Calculations on the (010) surface plane of Mg<sub>2</sub>Ba<sub>3</sub>As<sub>4</sub> in #12 (4.5 Å thin film) with DFT-r2SCAN yield an electron affinity of 1.9 eV.
Calculations on a sheet of GaBNP in #12 (3-layer) with r2SCAN+D3(BJ) yield an electron affinity of 4.0 eV.
Calculations on a sheet of MoTe<sub>2</sub> in #187 (4-layer) with revTPSS yield an electron affinity of 3.9 eV. Experiment gives MoTe2 (P63/mmc) an electron affinity of 4.14 eV (film, 5.6 nm, UPS valence edge combined with the Tauc gap).
With r2SCAN+rVV10, we obtain for a sheet of ZrSnO<sub>3</sub> in #148 (3-layer) an electron affinity of 2.7 eV.